Calculated properties

Cd₆STe₅ (C222, no. 21) by r²SCAN+rVV10 -> mean electron mass 0.10 m_e
zircon ScVO₄ by PBEsol -> volume 11.7 Å³/atom; vs measured: volume = 11.72 Å³/atom (diffraction)
LiCuGa₂SeS₃ (Cm, no. 8) by r²SCAN+D3(BJ)-ATM -> energy of mixing from LiCuGa2Se4 and LiCuGa2S4 in the I-42m structure 3.462 meV/atom
ordered AlAs₀.₅Sb₀.₅ (Pmn2₁, no. 31) by HSE06 -> calculated smallest direct gap 1.391 eV